Calculated properties

Q: What does DFT (LDA) give for a neutral H interstitial in K2MgCl2I2 (I4/mmm) (35-atom cell)?
A: The theoretical max. energy gap near E_F is 1.402 eV and the theoretical HOMO-LUMO gap is 1.402 eV.

Q: What does SCAN+rVV10 give for Ba-site Lu (Lu_Ba) in BaCa2ZnSe4 (Cmcm) (25% Lu-doped)?
A: The theoretical max. energy gap near E_F is 1.572 eV and the theoretical HOMO-LUMO gap is 0.000 eV.

Q: What does SOGGA give for Ag13Al2Ga11O26 (P-1) (far pair)?
A: The theoretical max. energy gap near E_F is 0.762 eV and the theoretical HOMO-LUMO gap is 0.762 eV.

Task: estimate the r²SCAN+rVV10 result for double perovskite La2ZnPtO6.
Answer: theoretical max. energy gap near E_F 2.136 eV and theoretical HOMO-LUMO gap 2.136 eV

Task: estimate the DFT-PBEsol result for a neutral Cl interstitial in K2NaSbCl6 (R3) (30-atom cell).
Answer: theoretical max. energy gap near E_F 2.776 eV and theoretical HOMO-LUMO gap 0.155 eV

Task: estimate the DFT-PBEsol result for Sn-site Al (Al_Sn) (site 2 of 2) in Sn2BiTaO6 (R3) (1/8 substitution).
Answer: theoretical max. energy gap near E_F 1.905 eV and theoretical HOMO-LUMO gap 0.000 eV

Q: What does HSEsol give for Mo-site Au (Au_Mo) (site 1 of 2) in β-MgMoO4 (1/4 substitution)?
A: The theoretical max. energy gap near E_F is 1.800 eV, the theoretical HOMO-LUMO gap is 1.800 eV, the total spin magnetic moment of the cell is 3 Bohr magnetons and the largest atomic spin magnetic moment is 0.793 Bohr magnetons.
When MgMoO4 (C2/m) is measured, the optical gap is 4.97 eV (the energy at which the edge's Urbach tails converge, from 100 to 500 K, by optical absorption, on a single crystal).

Q: What does GW (G₀W₀@r²SCAN) give for Al-site Fe (Fe_Al) in In2AlAs3 (P21) (1/4 substitution)?
A: The theoretical max. energy gap near E_F is 0.995 eV and the theoretical HOMO-LUMO gap is 0.995 eV.

Task: estimate the DFT-HSE06 result for a neutral vacancy on the Te sublattice (V_Te) (next to 3 Mo) in ordered W0.25Mo0.75S1.5Te0.5 (Pm) (supercell of 24 atoms).
Answer: theoretical max. energy gap near E_F 0.506 eV and theoretical HOMO-LUMO gap 0.506 eV

Q: What does DFT-HSE06 give for YRhZn4 (F-43m)?
A: The theoretical max. energy gap near E_F is 0.490 eV and the theoretical HOMO-LUMO gap is 0.490 eV.

Task: estimate the DFT-HSE06 result for a neutral Sn antisite on the Pb site (Sn_Pb) (site 2 of 5) in Pb5SnS3Se3 (Pm) (supercell of 24 atoms).
Answer: theoretical max. energy gap near E_F 0.471 eV and theoretical HOMO-LUMO gap 0.471 eV

Task: estimate the DFT-HSE06 result for a neutral vacancy on the Sn sublattice (V_Sn) (site 1 of 3) in Pb5Sn3SeTe7 (Cm) (supercell of 48 atoms).
Answer: theoretical max. energy gap near E_F 0.797 eV and theoretical HOMO-LUMO gap 0.000 eV

Q: What does evGW0@r²SCAN give for Bi-site As (As_Bi) in BiInS3 (Pnma) (1/8 substitution)?
A: The theoretical max. energy gap near E_F is 2.327 eV and the theoretical HOMO-LUMO gap is 2.327 eV.
In the lab, BiInS3 (Pnma) shows a band gap of 1.3 eV (film, 500 nm, optical absorption).

Q: What does DD-r²SCANH give for ZnSe?
A: The theoretical max. energy gap near E_F is 2.830 eV and the theoretical HOMO-LUMO gap is 2.830 eV.
Experiment gives it a band gap of 2.8 eV (bulk).

Q: What does DFT-HSE06 give for Cl substituting for Te in AgAlTe2 (I-42d) (1 in 16)?
A: The theoretical max. energy gap near E_F is 1.745 eV and the theoretical HOMO-LUMO gap is 0.000 eV.
Measurements on undoped AgAlTe2 (I-42d) find a band gap of 2.3 eV.

Q: What does DFT-HSE06 give for S-site As (As_S) (next to 2 Mo and 1 W) in ordered W0.25Mo0.75SSe (Imm2) (12.5% As-doped) (remark: doubtful: the k-mesh, or the interpolation on it, may be too coarse)?
A: The theoretical max. energy gap near E_F is 0.675 eV, the total spin magnetic moment of the cell is 0.250 Bohr magnetons and the largest atomic spin magnetic moment is 0.044 Bohr magnetons.

Task: estimate the r²SCAN+D3(BJ) result for Ag-site Ta (Ta_Ag) in chalcopyrite AgAlS2 (1/10 substitution).
Answer: theoretical max. energy gap near E_F 1.706 eV and theoretical HOMO-LUMO gap 0.185 eV
As measured, undoped AgAlS2 (I-42d) has a band gap of 3.13 eV (single crystal, room-temperature gap).

Q: What does PBE0-1/3 give for K5PdO2Br (P4/mmm)?
A: The theoretical max. energy gap near E_F is 2.964 eV and the theoretical HOMO-LUMO gap is 2.964 eV.

Task: estimate the HSEsol result for 24R-SiC (R3m).
Answer: theoretical max. energy gap near E_F 2.550 eV and theoretical HOMO-LUMO gap 2.550 eV
Experimentally, it has a band gap of 2.73 eV (24-layer polytype, optical).

Q: What does HISS give for ordered ZnCl1.5Br0.5 (Pmm2)?
A: The theoretical max. energy gap near E_F is 5.030 eV and the theoretical HOMO-LUMO gap is 5.030 eV.

Q: What does DFT-HSE06 give for a neutral vacancy on the Se sublattice (V_Se) (site 3 of 3) in ordered BaSe1.5S0.5 (P1) (supercell of 36 atoms)?
A: The theoretical max. energy gap near E_F is 1.741 eV and the theoretical HOMO-LUMO gap is 1.741 eV.

Task: estimate the optB86b-vdW result for the neutral F interstitial (F_i) in Ba3ZrTi2O9 (P-3m1) (supercell of 30 atoms).
Answer: theoretical max. energy gap near E_F 1.583 eV and theoretical HOMO-LUMO gap 0.000 eV

Task: estimate the HLE16 result for Mo2SSeTe2 (P1).
Answer: theoretical max. energy gap near E_F 0.904 eV and theoretical HOMO-LUMO gap 0.904 eV

Task: estimate the DFT-HSE06 result for CdZn7O8 (P3m1).
Answer: theoretical max. energy gap near E_F 1.785 eV and theoretical HOMO-LUMO gap 1.785 eV

Q: What does DFT (LDA) give for Ga2SiSe (I-42d)?
A: The theoretical max. energy gap near E_F is 0.801 eV and the theoretical HOMO-LUMO gap is 0.801 eV.

Q: What does DFT-HSE06 give for Gd substituting for Y in Sr3YRhO6 (R-3c) (1 in 4)?
A: The theoretical max. energy gap near E_F is 4.070 eV, the theoretical HOMO-LUMO gap is 4.070 eV, the total spin magnetic moment of the cell is 7 Bohr magnetons and the largest atomic spin magnetic moment is 6.928 Bohr magnetons.

Q: What does DFT-PBEsol give for Se-site Cl (Cl_Se) in YAgSSe (P21) (1/8 substitution)?
A: The theoretical max. energy gap near E_F is 1.101 eV and the theoretical HOMO-LUMO gap is 0.000 eV.

Task: estimate the DFT-PBEsol result for ordered Si0.25Ge0.75C (Cm).
Answer: theoretical max. energy gap near E_F 2.213 eV and theoretical HOMO-LUMO gap 2.213 eV

Task: estimate the PBEsol+D3 result for a neutral vacancy on the Zn sublattice (V_Zn) in ordered Hg0.75Zn0.25S (P-43m) (supercell of 32 atoms).
Answer: theoretical max. energy gap near E_F 0.429 eV and theoretical HOMO-LUMO gap 0.000 eV

Q: What does DFT-HSE06 give for Zn-site Al (Al_Zn) (site 2 of 4) in ordered ZnSe0.25Te0.75 (P3m1) (2.78% Al-doped)?
A: The theoretical max. energy gap near E_F is 1.384 eV and the theoretical HOMO-LUMO gap is 0.000 eV.

Q: What does B3PW91 give for Al7PSb6 (I-4m2)?
A: The theoretical max. energy gap near E_F is 1.841 eV and the theoretical HOMO-LUMO gap is 1.841 eV.

Task: estimate the DFT-HSE06 result for Ba-site Gd (Gd_Ba) in CaC2-type BaO2 (1/8 substitution) (remark: doubtful).
Answer: theoretical max. energy gap near E_F 2.921 eV